Simulation summary

Na4Ag4SeSTe2 in I4mm, +2.4% biaxial strain in the (001) plane by GGA-PBEsol (remark: doubtful: the gap is so narrow that the bands may be crossed or inverted) → computed band gap 0.1 eV
Ba3HfTi2O9 in Pmm2, +1.6% biaxial strain in the (001) plane, other dimensions held by MACE-MPA-0 (machine-learned potential) → energy relative to the unstrained structure 7.965 meV atom⁻¹, average in-plane stress (tensile positive) 5.482 GPa
GeBiSbTe4, sheet, +1.5% uniaxial strain along a shortest lattice vector by GGA-PBE → energy relative to the unstrained structure 1.181 meV atom⁻¹, uniaxial stress (tension positive) 1.173 N/m
rhombohedral Ni₄GeSi₃ in R3, no. 146, uniaxially strained by +1.2% along [1-100] by MACE-MPA-0 (machine-learned potential) → energy relative to the unstrained structure 0.836 meV atom⁻¹, uniaxial stress (tension positive) 1.881 GPa
monoclinic Sc₂OSeTe in Cm, no. 8 by GGA-PBE (remark: doubtful: the cells may differ in a second way, such as a distortion that only some of them made, so their differences needn't come from the stated change) → N(E) within ~0.4 eV of E_F 0.146 states/eV per atom
Pb2ZrRuO6 in P4/mmm by GGA-PBEsol (remark: doubtful: a missing or small moment may come from starting with too little spin, or none) → N(E) within ~0.2 eV of E_F 0.357 states/eV per atom, degree of spin polarisation around E_F -2.18 %, maximum atom-resolved spin moment 0.970 μ_B
ZrSiS in P4/nmm, +1% biaxial strain in the (001) plane by revPBE (remark: without LO-TO splitting) → highest Γ-point phonon frequency 333 cm⁻¹ [expt.: unstrained ZrSiS (tetragonal PbFCl-type, P4/nmm): highest zone-centre phonon 347 cm⁻¹ (single crystal, 300 K, Raman spectroscopy)]
rhombohedral Cu₂CdO₄ in R3m, no. 160 by SevenNet-0 (machine-learned potential) (remark: without LO-TO splitting) → highest Γ-point phonon frequency 555 cm⁻¹
orthorhombic MgSn₂CdS₄ in Cmmm, no. 65, 6 GPa by PET-OMAD-S (machine-learned potential) → volume 20 Å3/atom
MgZn2Se3 in P3m1 by LDA (VWN) → hole conductivity effective mass (directional harmonic mean) 0.265 m₀
triclinic CdSnSiGeO₇ in P1, no. 1 by r²SCAN → electron effective mass 0.32 m₀
monoclinic Ag₂Si₂O₅ in P2, no. 3 by SevenNet-0+D3(BJ) (machine-learned potential) → formation energy per atom -1.9 eV/atom